{"compound": "AcHO2", "space_group": "P21", "system": "(100) surface, 4.2 Å film", "method": "HISS", "remark": "doubtful: it includes the strain energy of another functional's geometry", "surface energy [J/m²]": 0.51}
{"compound": "AgAuGa2Se4", "space_group": "I-4", "system": "Cd substituting for Ga (site 1 of 2), 1 in 10", "method": "r²SCAN+rVV10", "substitutional energy [eV]": 0.72}
{"compound": "MgRh6Si4", "space_group": "No. 187", "method": "rSCAN", "density of states N(E) averaged over approximately EF ± 0.4 eV [states/eV per atom]": 0.367}
{"compound": "Ba3NbFe2O9", "space_group": "No. 164", "system": "neutral vacant Fe site (Va(Fe)), calculated in a cell of 30 atoms", "method": "r²SCAN", "remark": "doubtful: the average over energy may be far from the value at the Fermi level itself, and can even change the other way", "density of states N(E) averaged over approximately EF ± 0.4 eV [states/eV per atom]": 0.137, "spin polarization around the Fermi energy [%]": 40.78}
{"compound": "Ti3Te5", "space_group": "No. 2", "system": "P dopant on a Te site (P(Te)) (site 4 of 5), 1/20 substitution", "method": "LDA", "density of states N(E) averaged over approximately EF ± 0.4 eV [states/eV per atom]": 0.716}
{"compound": "Cu2Sn3", "space_group": "R-3c", "system": "(0001) surface, 7.9 Å film", "method": "HSE06", "electron work function [eV]": 3.88}
{"compound": "GdCd3(10-10) slab", "space_group": "No. 194", "system": "film thickness 11.4 Å", "method": "r²SCAN", "magnetic moment per atom [μ_B/atom]": 1.94}
{"compound": "Y3PO3", "space_group": "No. 2", "method": "r²SCAN", "lattice constant a [Å]": 3.700, "unit-cell parameter b [Å]": 6.660, "unit cell dimension c [Å]": 10.33}
{"compound": "Rb2AgCoCl6", "space_group": "No. 225", "system": "Au dopant on a Co site (Au(Co)), 1/4 substitution", "method": "AM05", "remark": "doubtful: the moment doesn't fit the electron count, so bands are partly filled on this k-mesh", "total spin moment per cell [Bohr magnetons]": 7.365, "maximum spin magnetic moment on a single atom [Bohr magnetons]": 2.117}
{"compound": "Sc4PdNi2Cu", "space_group": "R-3m", "system": "neutral Pd vacancy, 32-atom cell", "method": "r²SCAN+SOC", "density of states N(E) averaged over approximately EF ± 0.4 eV [states/eV per atom]": 0.684}
{"compound": "MgSc2SnO6", "space_group": "No. 146", "system": "Zn dopant on a Mg site (Zn(Mg)), 1/4 substitution", "method": "LDA", "remark": "doubtful: it includes the strain energy of another functional's geometry", "substitutional energy [eV]": 3.07}
{"compound": "KNaMg2P2", "space_group": "No. 99", "system": "neutral vacant Mg site (Va(Mg)), pure-element reservoirs, 24-atom supercell", "method": "PBEsol", "remark": "doubtful", "E_form [eV]": 3.48}
{"compound": "PtSnS", "space_group": "No. 29", "system": "neutral Xe interstitial (Xe(i)), calculated in a cell of 24 atoms", "method": "HSE06", "calculated largest gap near EF [eV]": 0.508, "calculated E_gap (HOMO-LUMO) [eV]": 0.000}
{"compound": "ScZrP2(110) slab", "space_group": "No. 123", "system": "film thickness 7.9 Å", "method": "HSE06", "electron work function [eV]": 3.59}
{"compound": "Rb3SbF6", "space_group": "R3", "system": "Sn substituting for Sb, 1 in 4", "method": "vdW-DF2", "remark": "doubtful: it includes the strain energy of another functional's geometry", "substitutional energy [eV]": 0.34}
{"compound": "Ti5In", "space_group": "P-62m", "system": "(10-10) surface, 4.4 Å film", "method": "r²SCAN", "mean nearest-neighbor separation [Å]": 2.680, "film thickness measured between the outermost atomic centers [Å]": 2.642, "smallest interatomic separation [Å]": 2.608}
{"compound": "SnSi3(010) slab", "space_group": "No. 44", "system": "hydrogen-terminated film, 6.6 Å thick", "method": "N12-SX", "CBM depth below vacuum [eV]": 3.23}
{"compound": "β-lutetium pyrosilicate", "system": "Ni dopant on a Si site (Ni(Si)), 1/6 substitution", "method": "HISS", "remark": "doubtful: the cell isn't fully relaxed", "calculated largest gap near EF [eV]": 3.115, "calculated E_gap (HOMO-LUMO) [eV]": 3.115, "total spin moment per cell [Bohr magnetons]": 4, "maximum spin magnetic moment on a single atom [Bohr magnetons]": 2.129, "observed": "undoped Lu2Si2O7 (C2/m): optical gap 7.15 eV (10 K, exciton peak in synchrotron VUV luminescence excitation)"}
{"compound": "CsCaHF2", "space_group": "No. 123", "method": "HSE06", "single-crystal elastic constant C44 [GPa]": 22.16, "νH": 0.231, "aggregate compressional wave velocity VP [km s⁻¹]": 4.462, "speed of sound (shear waves, polycrystal) [km s⁻¹]": 2.639, "Debye temperature from elastic constants [K]": 326.1}
{"compound": "La3Ir3Ga2", "space_group": "No. 11", "system": "neutral vacant Ir site (Va(Ir)) (8-fold site), pure-element reservoirs, 32-atom supercell", "method": "PET-OMat-S (machine-learned potential)", "E_form [eV]": 1.40}
{"compound": "Cs4KAu5(110) slab", "space_group": "No. 123", "system": "film thickness 8.8 Å", "method": "PBEsol", "VBM depth below vacuum [eV]": 3.40}
{"compound": "RuNbO4", "space_group": "No. 109", "method": "PBEsol", "magnetic moment per atom [μ_B/atom]": 0.10}
{"compound": "NbVO5", "space_group": "No. 2", "method": "r²SCAN", "density ρ [g/cm^3]": 4.093, "mean nearest-neighbor separation [Å]": 1.748, "lattice constant a [Å]": 5.440, "unit-cell parameter b [Å]": 5.441, "unit cell dimension c [Å]": 6.424, "average distance d_avg from Nb to the 6 nearest atoms [Å]": 2.026}
{"compound": "Sc7InN8", "space_group": "No. 47", "system": "neutral vacant N site (Va(N)) (site 2 of 5), pure-element reservoirs, 32-atom supercell", "method": "HSE06", "remark": "doubtful: it includes the strain energy of another functional's geometry", "E_form [eV]": 3.90}
{"compound": "HfZr2Se3Te3", "space_group": "No. 8", "system": "free-standing 2D crystal, layer number N = 1", "method": "HSE06+D3(BJ)", "remark": "doubtful: it includes the strain energy of another functional's geometry", "ΔHf [eV/atom]": -1.09}
{"compound": "Sc5CoZn4", "space_group": "No. 123", "system": "Al dopant on a Zn site (Al(Zn)) (8-fold site), 1/16 substitution", "method": "r²SCAN", "lattice constant a [Å]": 3.288, "unit cell dimension c [Å]": 16.62, "doped-site bond distance d_avg, averaged over the 8 nearest neighbours [Å]": 2.908, "relative variation of the volume per atom [%]": 0.299}
{"compound": "Pd7ZnAs2Te2", "space_group": "I4/mmm", "system": "neutral Te-on-As antisite, 24-atom cell, from the pure elements", "method": "vdW-DF-C09", "remark": "doubtful: it includes the strain energy of another functional's geometry", "E_form [eV]": 0.05}
{"compound": "Ag2H2F5(100) slab", "space_group": "No. 71", "system": "film thickness 3.5 Å", "method": "PBEsol", "surface energy [J/m²]": 0.26}
{"compound": "MoSSe", "space_group": "R3m", "system": "sheet, 2 layers", "method": "HSE06+D3", "remark": "doubtful", "CBM depth below vacuum [eV]": 3.51}
{"compound": "HfTiInN", "space_group": "No. 164", "system": "Fe dopant on a Ti site (Fe(Ti)), 1/8 substitution", "method": "PBEsol", "substitutional energy [eV]": 2.62}
{"compound": "W3MoCr2(110) slab", "space_group": "No. 123", "system": "film thickness 4.3 Å", "method": "PBEsol", "calculated bandgap energy [eV]": 0.00}
{"compound": "Pt3Si", "space_group": "Pnma", "system": "Zn substituting for Pt (site 2 of 2), 1 in 24", "method": "LDA", "remark": "doubtful: it includes the strain energy of another functional's geometry", "substitutional energy [eV]": 0.32}